crystal  space group  case  theory  remark  E_vac − EF [eV]  experiment
4H-copper  No. 194  (0001)-oriented surface, 14.5 Å thick film  RPBE  -  4.74  Cu (Fm-3m): work function 4.4 eV (clean surface)
dhcp cobalt metal  No. 194  (0001)-oriented surface, 14.1 Å thick film  DFT-PBE  -  4.95  Co (hcp, P63/mmc): work function 5.1 eV ((0001) face, 300 K, photoemission)
PtSn2  -  (111)-cut slab, ~11 Å thick  DFT-PBE  -  4.12  -
LuNi4P2  No. 136  (001)-oriented surface, 8.9 Å thick film  DFT-PBE  -  4.20  -
disilicon carbide  No. 44  (100)-oriented surface, 4.8 Å thick film  DFT-PBE  -  5.19  -
MoPt  -  (100) film, about 11 Å thick ({0001} on the underlying hexagonal axes)  DFT (LDA)  -  5.40  -
elemental iron  No. 225  (110)-oriented surface, 8.4 Å thick film  revPBE  doubtful  4.30  Fe (phase not stated): work function 4.5 eV (single crystal, (110) face, stepped surface)
AlGaSr  No. 187  (11-20)-oriented surface, 10.9 Å thick film  PW91  -  3.71  -
manganese monoantimonide  -  (11-20)-cut slab, approximately 8 Å thick, with Pt on the outermost Mn sites  DFT-PBEsol  -  4.93  -
AgNiSn2  No. 164  (10-10)-oriented surface, 3.6 Å thick film  DFT (LDA)  -  4.38  -
monoclinic cobalt monogermanide  -  (100)-oriented surface, 17.1 Å thick film  DFT-PBEsol  -  4.56  -
B2 AgMg  No. 221  (110)-oriented surface, 7.0 Å thick film  DFT-PBE  -  3.98  -
SiWZr  No. 46  (010)-oriented surface, 12.5 Å thick film  PW91  -  3.06  -
InGa3C3  P-6m2  (11-20) surface, 6.9 Å film  DFT-PBEsol  -  4.52  -
fluorite-type cobalt disilicide  -  (110)-oriented surface, 5.6 Å thick film  DFT-PBE  -  4.81  CoSi2 (Fm-3m): work function 4.77 eV (photoemission in ultrahigh vacuum)
Si6Ta2W  No. 21  (001)-oriented surface, 6.5 Å thick film  DFT-PBEsol  -  4.13  -